crystal	symmetry	system	method	remark	average volume per atom [Å3/atom]	observed
Ga2MnO8Sb	#65	at 20 GPa	PET-OMat-S (machine-learned potential)	-	10	-
F6GeLiRb	#149	+1% biaxial strain in the (11-20) plane	PBEsol	-	16	-
LaO3Y	#148	-1.5% biaxial strain in the (11-20) plane	r²SCAN	-	16	-
AlBGa3N5	#160	-	PBEsol	-	10	-
L12 AgCu3	#221	-	r²SCAN	-	13	-
Cd2Hg2S3Te	#47	-	PBEsol	-	22	-
CoNiPd2Si4	#6	-	LDA	-	13	-
C14H10Cl4FeO2S7	#2	at 4 GPa	r2SCAN+rVV10	doubtful: the cell isn't fully relaxed	12	C14H10Cl4FeO2S7 (P-1) at ambient pressure: volume 14.71 Å³/atom (296 K, diffraction)